{"formula": "strontium hafnium oxide (SrHfO3)", "sg": "Pm-3m", "case": "at p = 20 GPa", "xc": "optB88-vdW", "volume [Å³/atom]": 12.6}
{"formula": "Ni4EuBaP4", "sg": "C2/m", "case": "(100) biaxial strain, ε = +1.2%", "xc": "PET-OMat-S (machine-learned potential)", "volume [Å³/atom]": 17.3}
{"formula": "NbTa2C3", "sg": "Immm", "case": "-1.2% [100] uniaxial strain", "xc": "DFT-PBEsol", "volume [Å³/atom]": 10.9}
{"formula": "NbCrS4", "sg": "Cmmm", "case": "-2% [001] uniaxial strain", "xc": "PET-OMat-S (machine-learned potential)", "volume [Å³/atom]": 19.1}
{"formula": "39R-carborundum", "sg": "R3m", "case": "(11-20) biaxial strain, ε = -3%", "xc": "DFT-PBEsol", "volume [Å³/atom]": 9.8, "lab value": "unstrained SiC (P3m1): volume = 10.34 Å³/atom (diffraction)"}
{"formula": "InGaN2", "sg": "P3m1", "case": "-4.5% uniaxial strain along [1-100]", "xc": "GFN1-xTB (tight binding)", "volume [Å³/atom]": 14.7}
{"formula": "Co4RuSi10", "sg": "C2/m", "xc": "GFN1-xTB (tight binding)", "volume [Å³/atom]": 14.2}
{"formula": "antiperovskite AlTi3N", "case": "(001) biaxial strain, ε = +0.75%", "xc": "MACE-MPA-0 (machine-learned potential)", "volume [Å³/atom]": 14.2}